{"compound": "SSe₅Zn₆", "space_group": "No. 157", "method": "DD-r2SCANH", "calculated energy band gap [eV]": 3.04}
{"compound": "HfS₄Sn", "space_group": "No. 164", "system": "+0.5% equibiaxial strain in (0001)", "method": "rev-vdW-DF2", "calculated min. direct gap [eV]": 1.561}
{"compound": "Ga₃Ir₃LiMg₂Ni₃", "space_group": "No. 44", "method": "DFT-r2SCAN", "DOS within ~0.4 eV of E_F [states/eV per atom]": 0.315, "highest Gamma-point phonon wavenumber of the calculated cell [cm⁻¹]": 463.0, "enthalpy of mixing ΔH_mix from the F4̄3m end members MgIrNiGa and LiIrNiGa [meV/atom]": -5.028}
{"compound": "Zn2TiO4", "space_group": "Fd-3m", "method": "DFT-PBEsol", "average volume per atom [A^3/atom]": 10.7, "experiment": "Zn2TiO4 (P4322): volume = 10.81 Å³/atom (diffraction)"}
{"compound": "SnGe", "space_group": "F-43m", "method": "DFT-PBEsol", "average volume per atom [A^3/atom]": 28.6}
{"compound": "Ag₂PbS₂Se₂Si", "space_group": "No. 42", "method": "SCAN", "calculated energy band gap [eV]": 1.24}
{"compound": "lead(IV) sulfide", "space_group": "No. 140", "system": "[100] axis strained uniaxially by +2.4%", "method": "DFT-PBEsol", "average volume per atom [A^3/atom]": 23.0}
{"compound": "MgBe2ZnS4", "space_group": "P-42m", "system": "+1% biaxial strain in the (001) plane", "method": "DFT-r2SCAN", "average volume per atom [A^3/atom]": 17.8}
{"compound": "Cd₃S₃TeZn", "space_group": "No. 156", "method": "PET-OMat-S (machine-learned potential)", "lowest zone-center optical phonon frequency (negative if imaginary) [cm⁻¹]": 26.84}
{"compound": "AuZr", "space_group": "No. 129", "method": "MACE-MPA-0 (machine-learned potential)", "E_form [eV atom⁻¹]": -0.51}
{"compound": "Ir₂Sn₂Zn", "space_group": "No. 164", "method": "RPA@r2SCAN", "E_form [eV atom⁻¹]": -0.27}
{"compound": "thoria", "space_group": "No. 225", "system": "[111] axis strained uniaxially by -2.25%", "method": "DFT-r2SCAN", "lowest zone-center optical phonon frequency (negative if imaginary) [cm⁻¹]": 271.4, "directionally averaged lattice thermal conductivity κ_L at 300 K [W m-1 K-1]": 16.81, "κ_ph(300 K) perpendicular to the c axis [W m-1 K-1]": 16.16, "c-axis κ_lat at 300 K [W m-1 K-1]": 18.13, "directionally averaged lattice thermal conductivity at 300 K without isotope scattering [W m-1 K-1]": 16.83, "experiment": "unstrained ThO2 (Fm-3m): thermal conductivity = 13 W/(m K) (300 K), thermal conductivity = 10 W/(m K); unstrained ThO2 (cubic, Fm-3m): thermal conductivity = 10 W/(m K) (ceramic, 293 K)"}
{"compound": "Al₃IrRh₂Ru₃Ti₃", "space_group": "No. 44", "method": "DFT-PBEsol", "bulk modulus K [GPa]": 233}
{"compound": "Bi₃Ga₃In₂P₂", "space_group": "No. 160", "method": "PET-OMAD-S (machine-learned potential)", "isotropic shear modulus μ (Hill approximation) [GPa]": 18.61, "Young's modulus E in the Hill approximation [GPa]": 49.22, "elastic stiffness coefficient c11 [GPa]": 70.25, "elastic stiffness coefficient c12 [GPa]": 33.48, "elastic stiffness coefficient c13 [GPa]": 29.68, "elastic stiffness coefficient c33 [GPa]": 90.50}
{"compound": "B1 yttrium nitride", "system": "+1% equibiaxial strain in (001)", "method": "DFT-HSE06", "calculated energy band gap [eV]": 1.04, "experiment": "unstrained YN (Fm-3m): band gap = 1.5 eV"}
{"compound": "AlAs₂B₆P₅", "space_group": "No. 160", "method": "DFT-PBEsol", "E_form [eV atom⁻¹]": -0.22}